Simulation summary

LDA run on TiPdNi2Si4 in Pm, -2% biaxial strain in the (001) plane finished: lattice constant a = 5.526 Å, lattice constant b = 2.895 Å, lattice constant c = 6.468 Å, density = 6.164 g/cm³, mean distance to the nearest neighbour = 2.351 Å, shortest distance from Ti to its first shell of neighbours = 2.488 Å
rigid-ion Morse (force field) run on Mg2TiGeO6 in R3, rhombohedral, (0001) in-plane biaxial strain of +1% finished: volume = 10.4 Å³ per atom
PBE+D3(BJ) run on PbSb2O6 in R3 finished: hole mass (harmonic mean over directions) = 3.210 m_e
PBE run on ordered PbZr0.5Ti0.5O3 in P4/mmm, tetragonal (remark: doubtful) finished: hole mass (harmonic mean over directions) = 0.472 m_e
MACE-MPA-0 (machine-learned potential) run on Pb2HfZrO6 in R3m, +1% uniaxial strain along [11-20] finished: volume = 15.1 Å³ per atom
LAK run on PbMgSSe in P4/mmm, tetragonal (remark: doubtful: it includes the strain energy of another functional's geometry) finished: formation energy = -0.86 eV per atom
HSE06 run on cinnabar HgTe, (0001) biaxial strain, ε∥ = +2.25%, ε⊥ = 0 finished: calculated smallest direct gap = 0.935 eV [measured: unstrained HgTe (F-43m): band gap = 0 eV (a semimetal, at an unstated temperature)]
r2SCAN run on hexagonal Na3Sb in P63/mmc, hexagonal, (0001) in-plane biaxial strain of -1.5% finished: volume = 28.3 Å³ per atom [measured: unstrained Na3Sb (P63/mmc): volume = 29.48 Å³/atom (diffraction)]
r2SCAN+rVV10 run on RuNi3Ge3Si in Pm, monoclinic, (001) biaxial strain, ε∥ = +2.4%, ε⊥ = 0 finished: calculated band gap = 0.00 eV
HSE06@PBE run on Ca2In2O5 in Ima2, orthorhombic, (001) in-plane biaxial strain of -1% finished: calculated band gap = 2.32 eV
PET-MAD-S 1.6 (machine-learned potential) run on zincblende ZnSe in F-43m, cubic, (001) in-plane biaxial strain of -4.5% finished: energy relative to the unstrained cell = 25.19 meV/atom, mean in-plane stress, positive in tension = -4.125 GPa
PBE+U run on Rb5FeO4 in Pmn21, orthorhombic finished: largest spin moment on one atom = 4.150 μB
MACE-MPA-0 (machine-learned potential) run on ordered Ga0.5Al1.5O3 in R3, rhombohedral, +4.5% [11-20]/[1-100] shear strain finished: energy relative to the unstrained cell = 7.566 meV/atom, shear stress = 5.964 GPa
r2SCAN run on BaCdBiF in P4/nmm, -2% uniaxial strain along [001] finished: lowest optical phonon at the zone centre (negative if imaginary) = 32.47 cm⁻¹
SCAN run on Cr2HfCN2 in I4/mmm, tetragonal (remark: not the ground state) finished: net magnetic moment = 0.96 μB per atom
PBEsol run on RuRhAl in P3m1, trigonal, cell parameters taken from CoRhAl finished: mean distance to the nearest neighbour = 2.498 Å, mean distance from the Ru site to its 12 nearest neighbours = 2.623 Å
optB86b-vdW run on Pd2Ge in P63/mmc, hexagonal, 6 GPa finished: density of states within about 0.2 eV of the Fermi level = 0.498 states/eV per atom
r2SCAN run on Ru2Rh3Co3 in P3m1, trigonal finished: net magnetic moment = 0.92 μB per atom
PBEsol run on ordered Sn0.125Ge0.625Si0.25 in P3m1, trigonal, -0.5% strain applied along the [0001] axis finished: volume = 23.3 Å³ per atom
r2SCAN run on ordered KTa0.5Nb0.5O3 in R3m, rhombohedral, (0001) in-plane biaxial strain of +2.25% finished: calculated smallest direct gap = 2.872 eV
PBE+D4 run on ordered In0.8Ga0.2Bi in R3m, rhombohedral, (0001) in-plane biaxial strain of +1.5% finished: calculated band gap = 0.00 eV
PW91 run on Cu3AuBr4 in I4/mmm, tetragonal (remark: doubtful: it includes the strain energy of another functional's geometry) finished: formation energy = -0.09 eV per atom
GFN1-xTB (tight binding) run on ordered Ga0.5Al0.5P0.25As0.75 in Cm, monoclinic, -2% strain applied along the [100] axis finished: volume = 22.2 Å³ per atom
PBEsol run on MnCoB2 in Pmn21, orthorhombic, -0.5% strain applied along the [100] axis finished: net magnetic moment = 0.47 μB per atom [measured: unstrained Co0.5Mn0.5B (alloy, Pnma): saturation moment per atom = 0.4245 μB (VSM)]
PBEsol run on ordered Zr0.5Hf0.5Si0.5Ge0.5 in Pmm2, orthorhombic finished: density of states within about 0.2 eV of the Fermi level = 0.396 states/eV per atom
PBE run on K6NiBi5 in Pmmn, orthorhombic finished: lattice constant a = 5.578 Å, lattice constant b = 14.92 Å, lattice constant c = 11.93 Å
LAK run on Fe2PtPdNi2 in P2/m finished: density of states within about 0.2 eV of the Fermi level = 0.686 states/eV per atom, spin polarisation near the Fermi level = -57.27 %, largest spin moment on one atom = 3.222 μB
GW (G0W0 from PBE) run on RbAu3Se2 in P-3m1, trigonal, (0001) in-plane biaxial strain of +1.2% finished: calculated smallest direct gap = 2.183 eV
PBE run on ordered PdGe0.25Si0.75 in Pm, monoclinic (remark: doubtful: it includes the strain energy of another functional's geometry) finished: formation energy = -0.47 eV per atom
LAK run on CoCu in P-3m1, trigonal (remark: doubtful: it includes the strain energy of another functional's geometry) finished: formation energy = 0.07 eV per atom
LDA run on orthorhombic TlI finished: bulk modulus = 24 GPa [measured: bulk modulus = 17.1 GPa]
mBJ run on bütschliite K2CaC2O6, (0001) in-plane biaxial strain of -3% finished: calculated band gap = 6.73 eV